{"formula": "PtPd4Ni4", "sg": "I4/mmm", "xc": "GGA-PBEsol", "total magnetic moment per atom [μB per atom]": 0.5}
{"formula": "LaAu4Ga3", "sg": "P4/mmm", "case": "neutral Au interstitial, 32-atom cell", "xc": "GGA-PBEsol", "DOS within ~0.4 eV of EF [states/eV per atom]": 0.405}
{"formula": "Ti2WAl", "sg": "Fm-3m", "case": "neutral Al on the W site, 32-atom cell, from the pure elements", "xc": "HSE", "remark": "doubtful: it includes the strain energy of another functional's geometry", "defect formation enthalpy ΔHf [eV]": -1.6}
{"formula": "MgZn2SSe2", "sg": "P3m1", "case": "(11-20)-oriented surface, 4.0 Å film", "xc": "optPBE-vdW", "remark": "doubtful: it includes the strain energy of another functional's geometry", "surface energy per unit area [J/m²]": 0.4}
{"formula": "BaWN3", "sg": "C2/m", "case": "(001)-oriented surface, 12.4 Å film", "xc": "HSE", "electron affinity [eV]": 1.7}
{"formula": "CaZn2AlSi", "sg": "I-4m2", "case": "(100) surface, 4.0 Å film", "xc": "r²SCAN+rVV10", "surface energy per unit area [J/m²]": 1.1}
{"formula": "CoNi2Ir", "sg": "P4/mmm", "xc": "r²SCAN", "DOS within ~0.4 eV of EF [states/eV per atom]": 0.871, "spin polarization around the Fermi energy [%]": -47.45, "highest spin moment of any atom [μ_B]": 2.164}
{"formula": "NaLiSn2Br6", "sg": "R3", "case": "Al dopant on a Sn site (site 1 of 2), 1 in 6", "xc": "r²SCAN", "net spin magnetization integrated over the cell [μ_B]": 1, "highest spin moment of any atom [μ_B]": 0.359}
{"formula": "Sr3Ir4Sn4", "sg": "I-42m", "case": "neutral missing Sr atom, 33-atom cell", "xc": "r²SCAN", "average outward relaxation of the first-neighbor shell around the defect [Å]": -0.073, "greatest distance moved by any host atom [Å]": 0.223}
{"formula": "YNbSi", "sg": "I4/mmm", "case": "(001)-oriented surface, 15.5 Å film", "xc": "r²SCAN", "mean nearest-neighbour (NN) spacing [Å]": 2.812, "slab thickness between the outermost nuclei [Å]": 13.15, "minimum interatomic distance [Å]": 2.748}
{"formula": "ZrIrAs", "sg": "P-6m2", "case": "(11-20)-oriented surface, 10.8 Å film", "xc": "r²SCAN", "mean nearest-neighbour (NN) spacing [Å]": 2.592, "slab thickness between the outermost nuclei [Å]": 9.047, "minimum interatomic distance [Å]": 2.442}
{"formula": "TiTaPtAl3", "sg": "Amm2", "xc": "GGA-PBEsol", "cell volume per atom [A^3/atom]": 15}
{"formula": "Li6Sn2SiF18", "sg": "P3", "xc": "GGA-PBEsol", "conduction-band effective mass [mₑ]": 0.97}
{"formula": "LaNiRuAl2", "sg": "P4/nmm", "xc": "r²SCAN-L", "DOS within ~0.4 eV of EF [states/eV per atom]": 0.690}
{"formula": "BiSbS2I2", "sg": "Pmn21", "case": "nanosheet, 2 layers", "xc": "HSE06@PBE", "computed bandgap energy [eV]": 2.3}
{"formula": "cuprous aluminum tetrachloride", "sg": "Pna21", "xc": "r²SCAN", "unit-cell edge length a [Å]": 12.73, "cell length b [Å]": 7.599, "lattice parameter c [Å]": 6.113, "lab value": "a = 12.839, b = 7.646, c = 6.126 Å (293 K, diffraction, on the paper's own axes)"}
{"formula": "Ni2CuSb", "sg": "Fm-3m", "case": "(110)-oriented surface, 6.3 Å film", "xc": "PBEsol+DMFT", "largest local d moment surviving at long times in the paramagnet [μ_B]": 0.083, "highest instantaneous on-site magnetic moment of the d electrons [μ_B]": 0.947, "effective mass enhancement": 1.360}
{"formula": "TiMnGaC", "sg": "P-6m2", "case": "Si dopant on a C site, 1 in 8", "xc": "SCAN+rVV10", "DOS within ~0.4 eV of EF [states/eV per atom]": 0.493, "spin polarization around the Fermi energy [%]": 5.03, "net spin magnetization integrated over the cell [μ_B]": 17.81, "highest spin moment of any atom [μ_B]": 3.189}
{"formula": "Nb2MoWSe8", "sg": "Pm", "xc": "GFN1-xTB (tight binding)", "remark": "doubtful: it relaxed to a cell whose proportions differ from the given one's by over 8%", "computed bandgap energy [eV]": 0.0}
{"formula": "molybdenum dioxide", "sg": "Fm-3m", "case": "(110)-oriented surface, 8.7 Å film", "xc": "r²SCAN", "E_vac − E_VBM [eV]": 4.2}
{"formula": "Cu6AsPS4Se4", "sg": "Amm2", "xc": "r²SCAN", "crystallographic density Dx [g/cm3]": 5.031, "mean nearest-neighbour (NN) spacing [Å]": 2.253, "unit-cell edge length a [Å]": 7.539, "cell length b [Å]": 7.659, "lattice parameter c [Å]": 10.65, "avg. distance from As to its 4 NNs [Å]": 2.332}
{"formula": "MgHf3N", "sg": "Cmcm", "case": "(110)-oriented surface, 6.3 Å film", "xc": "r²SCAN", "work function φ [eV]": 3.4}
{"formula": "HfSn2GeO8", "sg": "Cmmm", "xc": "r²SCAN", "cell volume per atom [A^3/atom]": 11}
{"formula": "Ca2WO5", "sg": "C2", "case": "(001)-oriented surface, 10.7 Å film", "xc": "HSE", "surface energy per unit area [J/m²]": 0.6}
{"formula": "B3 aluminum phosphide", "case": "Mo dopant on an Al site, 1 in 27", "xc": "r²SCAN", "remark": "doubtful: the moment doesn't fit the electron count, so bands are partly filled on this k-mesh", "net spin magnetization integrated over the cell [μ_B]": 2.75, "highest spin moment of any atom [μ_B]": 1.723}
{"formula": "ScTiNi", "sg": "P-62m", "case": "(10-10)-oriented surface, 14.5 Å film", "xc": "HSE", "computed bandgap energy [eV]": 0.0}
{"formula": "GaAl4As3Sb2", "sg": "I-4m2", "case": "neutral As on the Sb site, 30-atom cell", "xc": "HSE", "computed largest Eg near the Fermi energy [eV]": 1.576, "computed occupied-unoccupied gap [eV]": 1.576}
{"formula": "Ti3B4", "sg": "Immm", "case": "(100)-oriented surface, 7.6 Å film", "xc": "GGA-PBEsol", "DOS within ~0.2 eV of EF [states/eV per atom]": 0.473}
{"formula": "La2Pd2Cu", "sg": "Immm", "case": "(100)-oriented surface, 6.8 Å film", "xc": "PET-OMat-S (machine-learned potential)", "surface energy per unit area [J/m²]": 0.9}
{"formula": "CsClF6", "sg": "R-3m", "case": "(11-20)-oriented surface, 8.6 Å film", "xc": "HSE", "electron affinity [eV]": 4.5}
{"formula": "CaPdPtGe2", "sg": "I-4m2", "case": "(100) surface, 4.3 Å film", "xc": "r²SCAN+SOC", "work function φ [eV]": 4.0}
{"formula": "Sc3Ir2In3", "case": "(10-10) slab, about 13 Å thick (on the ordered crystal's own axes), with Hf for the outermost Sc", "xc": "r²SCAN", "DOS within ~0.2 eV of EF [states/eV per atom]": 0.673}